We ran r2SCAN on tetragonal MoMgO₄ [I4₁/amd] and found that its theoretical band gap is 4.12 eV. In experiments on MoMgO4 (C2/m), the optical gap is 4.97 eV (the energy at which the edge's Urbach tails converge, from 100 to 500 K, by optical absorption, on a single crystal). We ran HSE06 on monoclinic UO₂Cl₂·H₂O [P2₁/m] and found that its theoretical band gap is 4.23 eV. We ran r2SCAN+U+rVV10 on trigonal NpFeBr₆ [P3̄1m] and found that its theoretical band gap is 1.52 eV. When orthorhombic ZnPt₄La [Cmmm] is calculated with r2SCAN, the theoretical band gap is 0.00 eV. When YBiSn2O7 [Imma] is calculated with HSE06, the theoretical band gap is 4.18 eV. When tetragonal BeLi₂I₄ [I4̄2m] is calculated with HSE06, the theoretical band gap is 5.30 eV. When orthorhombic Sc₂SiP [Cmcm] is calculated with r2SCAN, the theoretical band gap is 0.00 eV. We ran HSE06 on CsNiRhF6 [P312] and found that its theoretical band gap is 4.61 eV. We ran HSE06 on orthorhombic ScBa₂GeS₅ [Cmc2₁] and found that its theoretical band gap is 0.00 eV. We ran HSE06 on Li2PaUN4 [I-4m2] and found that its theoretical band gap is 2.20 eV. We ran HSE06 on triclinic MoPaLi₂O₆ [P1̄] and found that its theoretical band gap is 1.62 eV. When rhombohedral VCrO₃ [R3̄] is calculated with HSE06, the theoretical band gap is 2.75 eV. We ran r2SCAN+U on KFePdO4 [P2/m] and found that its theoretical band gap is 1.29 eV. We ran HSE06 on tetragonal ZnPt₃Sr₂As₄ [P4̄m2] and found that its theoretical band gap is 0.00 eV. We ran HSE06 on CaPaNb2O8 [I-4] and found that its theoretical band gap is 2.00 eV. When orthorhombic WMnO₃Cl₂ [Cmcm] is calculated with r2SCAN+U, the theoretical band gap is 2.67 eV. When orthorhombic MgRb₂HF₃ [Immm] is calculated with HSE06, the theoretical band gap is 6.04 eV. When monoclinic NdSBr [P2₁/c] is calculated with GW (G₀W₀@r2SCAN) (remark: 4f levels left out), the theoretical band gap is 4.23 eV. When cubic RhEuF₆ [Fm3̄m] is calculated with HSE06, the theoretical band gap is 2.27 eV. We ran r2SCAN on Remeika phase Sn₁₃Ir₄Sr₃ and found that its theoretical band gap is 0.00 eV. Measurements on Sn13Ir4Sr3 (Pm-3n) find a band gap of 0 eV (Pr3Rh4Sn13 type, cP40, a metal, no gap). We ran HSE06 on monoclinic NdKP₄O₁₂ [C2/c] (remark: 4f levels left out) and found that its theoretical band gap is 7.43 eV. When ZrHSCl [R3m] is calculated with HSE06, the theoretical band gap is 2.99 eV. When monoclinic RhCa₂Na₃O₆ [C2/m] is calculated with HSE06, the theoretical band gap is 1.76 eV. When trigonal Mo₃WTe₂Se₄S₂ [P3m1] is calculated with HSE06, the theoretical band gap is 0.00 eV.